Calculated properties

According to SevenNet-l3i5 (machine-learned potential), Ruddlesden-Popper Ba2ZrO4 has a volume per atom of 17.5 Å³ per atom. Experiment gives it a volume of 17.16 Å³/atom (diffraction).

At the PBEsol level, TlInSn2Bi2 in Cm, no. 8 shows a volume per atom of 28.3 Å³ per atom.